Simulation summary

Crystal; Symmetry; System; Method; Result; experiment
ZrN; P63/mmc; -; DFT-PBEsol; volume 12 Å³ per atom; ZrN (Fm-3m): volume 11.99 Å³/atom (diffraction)
chalcopyrite ZnGeP2; I-42d; (110) facet, 3.8 Å film; PBE0@PBE; electron affinity 3.8 eV; ZnGeP2 (I-42d): electron affinity 3.5 eV